DFT results

formula  space group  case  theory  remark  result  lab value
zinc-blende SiC  -  (110) slab, 6.2 Å slab, dangling bonds saturated with H  SCAN  -  calculated smallest direct gap 2.853 eV  bulk SiC (cubic, F-43m): smallest direct gap 6.0 eV (300 K)
Ge₇Si  P3m1, trigonal  Ga-for-Ge substitution (site 2 of 7), with 14.3% gallium  B3LYP  doubtful  net spin moment of the cell 0.125 μB; largest spin moment on one atom 0.048 μB  -
B20 RuGe  -  -  SevenNet-0 (machine-learned potential)  -  volume 14.7 Å³/atom  -
HfPtSe₄  P3̄m1, trigonal  -  rev-vdW-DF2  -  formation energy -0.86 eV/atom  -
Ge₃Si₃N₈  R3, rhombohedral  C-for-N substitution (next to 2 Ge and 1 Si), site fraction 1/16  LAK  doubtful  calculated widest gap near the Fermi level 1.945 eV  -
Mg₄ZnO₅  C2/m, monoclinic  -  rigid-ion Morse (force field)  -  shear modulus (Hill average) 103.1 GPa; Young's modulus (Hill average) 257.8 GPa; Poisson's ratio (Hill average) 0.251; longitudinal speed of sound in a polycrystal 8.515 km/s; transverse speed of sound in a polycrystal 4.912 km/s; elastic Debye temperature 768.5 K  -
HfTa₂O₆  I4/mmm, tetragonal  (100) slab, 5.3 Å slab  revPBE  -  work function 2.56 eV  -
stishovite (SiO₂)  -  (100) slab, 16.9 Å slab  PBE0@PBE  -  calculated smallest direct gap 7.272 eV  bulk SiO2 (P42/mnm): optical gap 8.75 eV (single crystal, 290 K, optical absorption threshold)
In₃AlGa₄As₈  Pm, monoclinic  -  r2SCAN  -  mean electron effective mass 0.06 m_e  -
Al  -  (001) slab, 4.0 Å slab  PBE  -  density of states within about 0.2 eV of the Fermi level 0.544 states/eV per atom  -
NiCu₃Al₄  Pmmm, orthorhombic  -  PBEsol  -  lattice constant a 2.892 Å; lattice constant b 4.175 Å; lattice constant c 8.321 Å  -
TaWMo₂Se₈  P3m1, trigonal  -  optB88-vdW  -  density of states within about 0.4 eV of the Fermi level 0.196 states/eV per atom  -
Nb2WVO8  P2/m  Se substituting for O (next to 2 Nb and 1 W), 1 in 16  LDA  -  substitution energy 6.15 eV  -
ThHg₂  P6₃/mmc, hexagonal  (112̄0) slab, 7.2 Å slab  r2SCAN  -  work function 4.08 eV  -
TaSnSe4  P-3m1  Zr substituting for Ta, 1 in 4  LDA  -  density of states within about 0.4 eV of the Fermi level 0.299 states/eV per atom  -
Ba₂TiSnO₆  Fm3̄m, cubic  Sb-for-Sn substitution, site fraction 1/4  r2SCAN+rVV10  doubtful  net spin moment of the cell 0.407 μB; largest spin moment on one atom 0.108 μB  -
L12 Ni₃Fe  Pm3̄m, cubic  (111) slab, 8.2 Å slab  PBEsol  doubtful: it includes the strain energy of another functional's geometry  surface energy 2.38 J/m2  -
gamma-LiBO₂  -  neutral H interstitial, 32 atoms per supercell  PBE0@PBE  doubtful  calculated widest gap near the Fermi level 4.389 eV  undoped LiBO2 (P21/c): optical gap 7.56 eV (vacuum-UV transmission cutoff)
Al₃P₂As  Imm2, orthorhombic  (010) slab, 17.6 Å slab  PBEsol  -  ionization energy 5.51 eV  -
Si6Sn5Ge  Cm  -  PET-OMat-S (machine-learned potential)  -  longitudinal speed of sound in a polycrystal 4.897 km/s; transverse speed of sound in a polycrystal 2.893 km/s; elastic Debye temperature 319.1 K  -
NbMo₃S₈  Imm2, orthorhombic  N-for-S substitution (site 4 of 4), with 6.25% nitrogen  LDA  doubtful: the average over energy may be far from the value at the Fermi level itself, and can even change the other way  density of states within about 0.4 eV of the Fermi level 0.249 states/eV per atom  -
GaAlP₂  R3m, rhombohedral  Si-for-Ga substitution, with 25% silicon  PBE  -  lattice constant a 3.878 Å; lattice constant c 18.98 Å; mean distance from the doped site to its 4 nearest neighbours 2.328 Å; change in volume per atom -1.286 %  -
WMoO4  Cmmm  (010) surface, 7.0 Å film  PBEsol  -  density of states within about 0.2 eV of the Fermi level 0.412 states/eV per atom  -
MgSiO3  C2/m  (100) surface, 18.5 Å film  PBEsol  -  mean distance to the nearest neighbour 1.709 Å; distance between the film's outermost nuclei 18.10 Å; shortest distance between two atoms 1.599 Å  -